How well do first-principles methods describe C3H7MnNO7 (P212121)?

Volume. Calculations give 10.32 Å³/atom with r²SCAN+U+rVV10. In the lab it is 10.78 Å³/atom (293 K, diffraction).